First-principles data

tetragonal Ce2AsN2 (I4/mmm) (at 2 GPa) was studied in r²SCAN+rVV10, where its volume per atom equals 19 Å3/atom.
orthorhombic Na2SiO3 (Cmc21) (+2.4% biaxial strain in the (010) plane) was studied in GGA-PBEsol, where its volume per atom equals 13 Å3/atom. In experiments on unstrained Na2SiO3 (Cmc21), the volume is 12.58 Å³/atom (diffraction).